Q: What does PBE give for Cu3Sb in Pmmn, #59 (in the Ni3Sb lattice)?
A: The mean density of states in a window of roughly ±0.2 eV centred on E_F is 0.152 states/eV per atom.

Task: estimate the PET-OMAD-S (machine-learned potential) result for Ti5MoIr6 in Pm, #6 ((010) biaxial strain, ε = -0.75%).
Answer: cell volume per atom 14.5 Å³/atom

Task: estimate the PBEsol result for CaHF in F-43m, #216.
Answer: computed band gap 4.53 eV

Task: estimate the PBEsol result for CrWN2 in P-6m2, #187.
Answer: cell volume per atom 9.1 Å³/atom

Task: estimate the PBE+D3 result for SnGeSi2O8 in P3, #143 ((0001) biaxial strain, ε = +0.8%).
Answer: cell volume per atom 18.0 Å³/atom

Q: What does PBEsol give for CuCr2O3 in C2/m?
A: The largest single-site spin moment (m_max) is 3.275 Bohr magnetons.

Q: What does PBE give for W2VGeSi5 in Cm, #8?
A: The cell volume per atom is 13.7 Å³/atom.

Q: What does PBE give for ScGaAl2N4 in P4mm?
A: The formation energy is -1.01 eV atom⁻¹.

Q: What does PBE+D3(BJ) give for Ga4As3P in P-43m (remark: without LO-TO splitting)?
A: The ω_max(Γ) is 349 cm⁻¹.

Task: estimate the r2SCAN result for TaNbP2 in Pmm2, #25.
Answer: formation energy -1.05 eV atom⁻¹

Task: estimate the PBEsol result for Pb5Bi in R32.
Answer: ρ 11.56 g/cc, mean distance to the closest neighbouring atom 3.461 Å, unit cell dimension a 6.000 Å, c-axis lattice parameter 17.21 Å and mean distance between the bismuth site and the 12 closest atoms 3.480 Å

Task: estimate the PBEsol result for PbCdH4 in P4/mmm, #123.
Answer: formation energy 0.38 eV atom⁻¹

Task: estimate the PW91 result for Cs2MoLiF6 in Fm-3m, #225.
Answer: largest single-site spin moment (m_max) 2.515 Bohr magnetons

Q: What does PET-OMAD-S (machine-learned potential) give for B2 ScCu in Pm-3m?
A: The shear modulus (VRH average) is 40.73 GPa, the E_Hill is 106.2 GPa, the elastic stiffness constant C11 is 126.0 GPa, the elastic stiffness constant C12 is 72.51 GPa, the elastic stiffness constant C44 is 53.98 GPa and the Poisson's ratio (Hill) is 0.304.

Task: estimate the RPBE result for ScGaO3 in C2/m, #12 (remark: doubtful).
Answer: hole conductivity effective mass (directional harmonic mean) 1.562 mₑ

Q: What does PBE give for Ba2FeTaO6 in P4/mmm, #123 ((001) biaxial strain, ε = -1%) (remark: not the ground state)?
A: The cell volume per atom is 13.7 Å³/atom.

Q: What does PET-OMat-S (machine-learned potential) give for PtAgCu in Imm2, #44 (at 3 GPa)?
A: The cell volume per atom is 14.8 Å³/atom.

Q: What does GW (G0W0 from PBE) give for WMoSe4 in P-6m2, #187 (remark: doubtful)?
A: The computed band gap is 1.23 eV.
Experiment gives Mo0.5W0.5Se2 (monolayer, P63/mmc) an optical gap of 1.57 eV (monolayer, 300 K, photoluminescence).

Task: estimate the PBE+D3(BJ) result for BiSbSeTe2 in P2_1/m, #11 ((010) biaxial strain, ε = +2.4%).
Answer: longest Sb–X distance (X = first-shell neighbor) 3.308 Å and ε_⊥ (normal to the (010) plane) -1.237 %

Q: What does PBE0 give for GeSi7 in Amm2, #38 ((100) biaxial strain, ε = +0.5%)?
A: The computed band gap is 1.77 eV.

Task: estimate the PBEsol result for HfTi2NbN4 in P4mm, #99 ((100) biaxial strain, ε = -0.75%).
Answer: c-axis lattice parameter 8.602 Å, ρ 8.697 g/cc, mean distance to the closest neighbouring atom 2.094 Å, smallest first-neighbour distance of titanium 2.015 Å, longest Ti–X distance (X = first-shell neighbor) 2.185 Å and ε_⊥ (normal to the (100) plane) 0.549 %

Q: What does PBEsol give for MgCuZn2O4 in Cm, #8?
A: The mean density of states in a window of roughly ±0.2 eV centred on E_F is 0.383 states/eV per atom, the spin polarization near the Fermi level is -68.79 % and the largest single-site spin moment (m_max) is 0.569 Bohr magnetons.

Q: What does PBEsol give for Sb2WO6 in Aea2 (-2% biaxial strain in the (010) plane) (remark: doubtful)?
A: The m_e* is 0.94 mₑ.

Task: estimate the SevenNet-l3i5 (machine-learned potential) result for Cd2HgSSe2 in I-4m2.
Answer: formation energy -0.49 eV atom⁻¹